First-principles data

With MACE-MPA-0 (machine-learned potential), we obtain for CaZn₇O₈ in P3m1, trigonal a formation energy of -1.73 eV/atom.
With MACE-MPA-0 (machine-learned potential), we obtain for V₃Te₄Se₂ in Cm, monoclinic (remark: doubtful: it includes the strain energy of another functional's geometry) a formation energy of -0.45 eV/atom.
Calculations on NbPt3 in I4/mmm with MACE-MPA-0 (machine-learned potential) yield a formation energy of -0.66 eV/atom.
As measured, CdSe (P63mc) has a formation enthalpy of -144 kJ/mol (at 298 K, from vapour pressures and emf measurements). With MACE-MPA-0 (machine-learned potential), we obtain for CdSe in P42/mnm a formation energy of -0.61 eV/atom.
Calculations on MoSi2O6 in C2/c with DFT (PBEsol) yield a formation energy of -2.44 eV/atom.
Calculations on ScGe3 in Cmcm with DFT (PBEsol) yield a formation energy of -0.48 eV/atom.
Calculations on Pt₇Au₂ in P3̄1m, trigonal with HSE06 hybrid DFT (remark: doubtful: it includes the strain energy of another functional's geometry) yield a formation energy of 0.04 eV/atom.
Calculations on In5Al2P5Sb2 in R3m with TPSS (remark: doubtful: it includes the strain energy of another functional's geometry) yield a formation energy of -0.18 eV/atom.
With DFT-LDA, we obtain for BaIrNiSi2 in I-4m2 (remark: doubtful: it includes the strain energy of another functional's geometry) a formation energy of -0.66 eV/atom.
With r2SCAN meta-GGA, we obtain for Fr₂VOF₅ in I4mm, tetragonal a formation energy of -3.04 eV/atom.
As measured, Pt3Si (phase not stated) has a formation enthalpy of -0.546 eV/atom (298 K). Calculations on Pt₃Si in Pnma, orthorhombic with HSE06 hybrid DFT (remark: doubtful: it includes the strain energy of another functional's geometry) yield a formation energy of -0.67 eV/atom.
With DFT (PBEsol), we obtain for Ir4Pt2AlCo5 in I4/mmm (remark: doubtful) a formation energy of -0.12 eV/atom.
Calculations on Sr₃Mg₃CdLa in I4mm, tetragonal with r2SCAN meta-GGA yield a formation energy of -0.13 eV/atom.
With r2SCAN+D3(BJ), we obtain for Sc₃Cu₇Zn₂ in R3̄m, rhombohedral (remark: doubtful: it includes the strain energy of another functional's geometry) a formation energy of -0.24 eV/atom.
Calculations on Ir₆NiGa₅ in Immm, orthorhombic with PET-OMat-S (machine-learned potential) yield a formation energy of -0.32 eV/atom.
Calculations on Pd8AuZn2 in C2/m with DFT (PBEsol) yield a formation energy of -0.26 eV/atom.
With r2SCAN meta-GGA, we obtain for SrCa₃Sn₂O₈ in Amm2, orthorhombic a formation energy of -2.62 eV/atom.
With PET-OMat-S (machine-learned potential), we obtain for CPb3 in Pmmn a formation energy of 0.83 eV/atom.
With HSE06 hybrid DFT, we obtain for Mg₃Zn₄CdS₂Se₂Te₄ in P1, triclinic a formation energy of -0.90 eV/atom.
With DFT-LDA, we obtain for NiSbTe in P2₁3, cubic (remark: doubtful: it includes the strain energy of another functional's geometry) a formation energy of -0.25 eV/atom.
Calculations on CrSeBr in P3m1 with rVV10 yield a formation energy of -0.75 eV/atom.
Calculations on ZrAu in P4/mmm, tetragonal with DFT (PBEsol) yield a formation energy of -0.54 eV/atom.
Calculations on AgNi₄Sn in F4̄3m, cubic with GAM yield a formation energy of -0.05 eV/atom.
With vdW-DF-cx, we obtain for CoNiInSb in Pmma, orthorhombic a formation energy of 0.03 eV/atom.